We ran BLYP on RbKCaH4 (space group I4mm) and found that its ΔEf is -0.51 eV per atom.
When monoclinic Na2H2ClF3 (space group Pm) is calculated with r2SCAN+D3(BJ)-ATM, the static k value is 5.0.
When hexagonal PdSn (space group P6_3/mmc) is calculated with BLYP, the density of electronic states g(E) within roughly 0.2 eV on either side of the Fermi level is 0.618 states/eV per atom and the average vF is 6.615 10⁵ m/s.
We ran CAM-B3LYP on tetragonal Sr2ScAgO4 (space group P4/mmm) (on the lattice of Ba2ScAgO4) and found that its calculated bandgap energy is 6.33 eV.
We ran PBEsol on lithium fluoride (+0.8% biaxial strain in the (110) plane) (remark: without LO-TO splitting) and found that its top zone-centre optical mode is 311 cm-1. Experimentally, unstrained LiF (Fm-3m) has a highest zone-centre phonon of 305.2 cm⁻¹.
When triclinic SrGaB2S3O3 (space group P1) is calculated with TM, the density of electronic states g(E) within roughly 0.4 eV on either side of the Fermi level is 0.187 states/eV per atom.
We ran SevenNet-0 (machine-learned potential) on orthorhombic CaSnO2 (space group Pmmn) and found that its ΔEf is -2.08 eV per atom.
We ran r2SCAN on tetragonal BaYSe2F (space group P4/mmm) and found that its lowest ω_opt(Γ) (< 0 if imaginary) is 47.16 cm-1, its mean electronic dielectric constant ε∞ is 5.027, its long-wavelength refractive index n∞ averaged over polarisation directions is 2.242 and its optical anisotropy Δn (ne − no) is -0.317.